[HSE06 hybrid DFT] baddeleyite-type TiO2 [P21/c]: computed energy gap = 3.8 eV [experiment: TiO2 (phase not stated): band gap = 3.05 eV (at T above 800 K)]
[DFT (PBE)] EuAl2Te4 [I422]: volume per atom = 33 Å3/atom
[r2SCAN meta-GGA] Mn1 S1 [Pm-3m]: max. atomic moment = 4.28 μ_B, magnetic polarization J = 0.00 T, unsigned degree of spin polarisation at EF = 0.0 %, energy advantage of parallel spin alignment over the best alternative arrangement = -231 meV per magnetic atom [experiment: Mn1 S1 (α, Fm-3m): ordered moment = 5 μB (for Mn, low temperature, neutron diffraction)]
[r²SCAN+rVV10] Eu1 O3 S2 [C2/m]: calculated density = 4.41 g/cm³, energy relative to competing phases = 138 meV per atom, cohesive energy = 4.74 eV/atom
[DFT (PBE)] C1 N4 V5 [Amm2]: magnetic moment = 0.0 μB per atom
[HSE06 hybrid DFT] Al1 Ca2 Ir1 P2 [Ibam]: computed energy gap = 0.0 eV
[DFT (PBE)] K1 Te2 V1 [P-3m1]: magnetic moment = 0.5 μB per atom
[HSE06 hybrid DFT] Ba5 Cl1 O15 Re3 [P6₃cm]: computed minimum vertical gap between the valence and conduction bands = 4.24 eV, calculated density = 6.14 g/cm³, energy relative to competing phases = -82 meV per atom
[r2SCAN meta-GGA] Bi2 Br1 O4 Y1 [P4/mmm]: calculated density = 7.76 g/cm³, energy relative to competing phases = -73 meV per atom, cohesive energy = 4.85 eV/atom
[r2SCAN meta-GGA] Ag1 I1 P4 [P-1]: E_f = -0.1 eV/atom
[r2SCAN meta-GGA] Al1 B2 Mn2 Pt1 Rh4 [P4/mbm]: energy relative to competing phases = 43 meV per atom, D(EF) = 0.20 per eV per atom
[r2SCAN meta-GGA] H6 Mg2 Mn1 [I4/mmm]: E_f = -0.2 eV/atom
[HSE06 hybrid DFT] Cr2 Hf1 Mg1 N4 [P2/m]: max. atomic moment = 2.45 μ_B, magnetic polarization J = 0.00 T, energy advantage of parallel spin alignment over the best alternative arrangement = -104 meV per magnetic atom
[r²SCAN+U] FeCr2O4 [I41/amd]: calculated density = 5.02 g/cm³, energy relative to competing phases = -49 meV per atom [experiment: FeCr2O4 (Fd-3m): density = 5.088 g/cm³]
[r²SCAN+U] Ag2 Ni2 O5 Ti1 [Pm]: E_f = -1.5 eV/atom
[r2SCAN meta-GGA] NbN [P-62m]: volume per atom = 11 Å3/atom [experiment: NbN (Fm-3m): volume = 10.57 Å³/atom (diffraction)]